(100)-oriented WMo surface (space group Cmmm, orthorhombic), 7.9 Å thick film
functional: DFT (PBE)
calculated band gap: 0.0 eV

Zr$_{2}$TiSi$_{3}$O$_{12}$ (space group P2, monoclinic)
functional: PBEsol0
calculated band gap: 6.6 eV

thallium bismuth telluride (TlBiTe$_{2}$) (space group R$\bar{3}$m, rhombohedral), (11$\bar{2}$0) surface, 9.0 Å thick film
functional: MS2
calculated band gap: 0.6 eV

TiNbRu$_{2}$, (110) thin film, thickness of about 9 Å, with substitution of the outermost Ru by Ir
functional: DFT (PBEsol)
calculated band gap: 0.0 eV

InAlAsSb (space group Pmm2, orthorhombic)
functional: GW (G₀W₀@PBE)
calculated band gap: 0.8 eV

MgSiTe3 (space group R3m, rhombohedral)
functional: rev-vdW-DF2
calculated band gap: 0.0 eV

MgZnO$_{2}$ (space group R$\bar{3}$m, rhombohedral)
functional: RPBE+D3
calculated band gap: 2.5 eV
observed: Mg0.5Zn0.5O (alloy): band gap 4.5 eV (film, metastable solid solution)

SnSiO$_{4}$ (space group I4$_{1}$/amd, tetragonal)
functional: LAK
calculated band gap: 3.4 eV

silica (SiO$_{2}$), (0001) thin film, thickness of about 9 Å, with substitution of the outermost O by S
functional: WC
calculated band gap: 2.8 eV

Ge$_{3}$CSi$_{12}$ (space group I$\bar{4}$m2, tetragonal)
functional: DFT (PBE)
calculated band gap: 0.0 eV

(001)-oriented wolframite-type zinc tungstate surface, 7.5 Å thick film
functional: HSE06@PBE
calculated band gap: 4.6 eV

tantalum carbide (TaC), (001) thin film, thickness of about 9 Å, with substitution of the outermost Ta by Zr
functional: DFT (PBE)
calculated band gap: 0.0 eV

theta-aluminum oxide (space group C2/m, monoclinic)
functional: DFT-LDA
calculated band gap: 4.5 eV
observed: band gap 7.4 eV (θ)

K$_{2}$Mg$_{2}$SbAs (space group Imma, orthorhombic)
functional: DFT (PBEsol)
calculated band gap: 1.2 eV

InGaAs2 (space group Cm)
functional: mBJ
calculated band gap: 0.7 eV
observed: Ga0.5In0.5As (alloy): band gap 0.8 eV (polycrystal, 100 K, direct, n = 5e16 to 2.5e18 cm-3, photoconductivity)

Ni (space group Fm-3m), (111) surface, 12.2 Å film
functional: RPBE
calculated band gap: 0.0 eV
observed: bulk Ni (Fm-3m): band gap 0 eV (a metal, no gap)

La$_{8}$O$_{4}$Se$_{3}$S$_{5}$ (space group P1, triclinic)
functional: DFT (PBE)
calculated band gap: 2.2 eV

CaLi$_{2}$, (10$\bar{1}$0) thin film, around 11 Å in thickness
functional: r²SCAN+SOC
calculated band gap: 0.0 eV

B$_{2}$CTe (space group R3m, rhombohedral), 2D slab, layer count 1
functional: rVV10
calculated band gap: 0.0 eV

Al$_{3}$GaN$_{4}$ (space group Pm$\bar{3}$m, cubic)
functional: DFT (PBEsol)
calculated band gap: 1.8 eV
observed: Al0.75Ga0.25N (alloy, wurtzite, P63mc): band gap 5.25 eV (film, 300 K, deep-UV photoluminescence)

Nb$_{3}$Ni$_{8}$ (space group C2/m, monoclinic)
functional: DFT (PBEsol)
calculated band gap: 0.0 eV

(11$\bar{2}$0)-oriented ScAlCTe surface (space group R3m, rhombohedral), 11.4 Å thick film
functional: DFT (PBE)
calculated band gap: 0.6 eV

bismuth oxysulfide (Bi$_{2}$O$_{2}$S) (space group I4/mmm, tetragonal)
functional: revPBE
calculated band gap: 0.9 eV

(11$\bar{2}$0)-oriented Ca$_{2}$SbCl surface (space group P3m1, trigonal), 9.2 Å thick film
functional: HSE06@PBE
calculated band gap: 1.9 eV

MoW$_{2}$O$_{9}$ (space group Cmmm, orthorhombic)
functional: r2SCAN meta-GGA
calculated band gap: 0.6 eV

(100)-oriented AlB$_{2}$N$_{3}$ surface (space group I$\bar{4}$m2, tetragonal), 4.1 Å thick film
functional: WC
remark: doubtful: the gap is so narrow that the bands may be crossed or inverted
calculated band gap: 0.0 eV

GaAl (space group Aem2), (100) surface, 18.3 Å film
functional: r²SCAN+D3(BJ)
calculated band gap: 0.0 eV

SnPS3 (space group R-3), sheet, 1 layer
functional: DFT-LDA
calculated band gap: 1.6 eV

Sn$_{2}$Ge$_{2}$SeTe$_{3}$ (space group Cm, monoclinic)
functional: HSE06@PBE
calculated band gap: 0.5 eV

3R-MoSSe, 2D slab, 3L
functional: r²SCAN+rVV10
calculated band gap: 0.4 eV
observed: MoSSe (P3m1): band gap 1.96 eV (film, 1 layer, 13 K, scanning tunnelling spectroscopy)

(11$\bar{2}$0)-oriented In$_{2}$AsSb surface (space group P3m1, trigonal), 6.7 Å thick film
functional: HSE06 hybrid DFT
calculated band gap: 1.3 eV
observed: InAs0.50Sb0.50 (alloy, zinc blende, F-43m): band gap 0.11 eV (film, 5 K, magneto-infrared transmission)

(11$\bar{2}$0)-oriented Al$_{2}$PAs surface (space group P3m1, trigonal), 3.9 Å thick film
functional: HSE06@PBE
calculated band gap: 2.9 eV